Crystal & Symmetry & System & Functional & Remark & top zone-centre optical mode [cm^-1] & observed \\
\hline
orthorhombic YMg$_5$ & Cmmm, No. 65 & +2.4% shear strain between [001] and [100] & DFT-r2SCAN & without LO-TO splitting & 245 & - \\
LiAg4H5 & I4/m & - & DFT-PBEsol & without LO-TO splitting & 1191 & - \\
LiCu3 & Pmm2 & - & DFT-PBEsol & without LO-TO splitting & 435 & - \\
tetragonal Zr$_2$MgSi & P4/mmm, No. 123 & - & PET-MAD-S 1.6 (machine-learned potential) & without LO-TO splitting & 327 & - \\
zinc-blende SiGe & F-43m & - & DFT-r2SCAN & without LO-TO splitting & 416 & Si0.5Ge0.5 (diamond-type random alloy, Fd-3m): highest zone-centre phonon 490 cm⁻¹ (film, 300 K, Raman scattering) \\
tetragonal LiInS$_2$ (lithium indium sulfide) & P$\bar{4}$m2, No. 115 & - & DFT (LDA) & without LO-TO splitting & 408 & LiInS2 (Pna21): highest zone-centre phonon 400.4 cm⁻¹ (single crystal, polarized infrared reflectivity fit) \\
rhombohedral CdPb$_3$S$_4$ & R$\bar{3}$m, No. 166 & - & DFT-r2SCAN & without LO-TO splitting & 247 & - \\
CaMg & Pm-3m & on the lattice of CaZn & BLYP & without LO-TO splitting & 253 & - \\
cubic InMn & Pm$\bar{3}$m, No. 221 & - & HISS & not the ground state; without LO-TO splitting & 143 & - \\
orthorhombic Al$_2$InAs$_3$ & Imm2, No. 44 & at 4 GPa & DFT-PBEsol & without LO-TO splitting & 377 & - \\
tetragonal Ru$_2$VTiSi$_4$ & P4/mmm, No. 123 & on the lattice of TiVNi2Si4 & DFT-HSE06 & doubtful; without LO-TO splitting & 451 & - \\
orthorhombic Al$_2$In$_2$NAs$_3$ & Amm2, No. 38 & - & DFT-HSE06 & without LO-TO splitting & 598 & - \\